Calculated properties

When stishovite (silica) (P42/mnm) is calculated with PBEsol, the C44 is 239.3 GPa, the highest Gamma-point phonon wavenumber of the calculated cell is 926.2 cm^-1, the Poisson's ratio (Voigt–Reuss–Hill average) is 0.210, the longitudinal wave speed c_L in a polycrystal is 11.63 km s⁻¹, the polycrystalline shear wave velocity is 7.042 km s⁻¹ and the θ_D from elastic constants is 1165 K. Experimentally, it has a C44 of 252 GPa (stishovite (rutile structure), 298 K), a Poisson's ratio of 0.217 (stishovite, 298 K, isotropic aggregate average from single-crystal elastic constants), a longitudinal speed of sound of 11.92 km/s (stishovite, 300 K), a transverse speed of sound of 7.16 km/s (stishovite, 300 K) and a Debye temperature of 1183 K (single crystal, from elastic constants, mean sound speed from measured single-crystal elastic constants).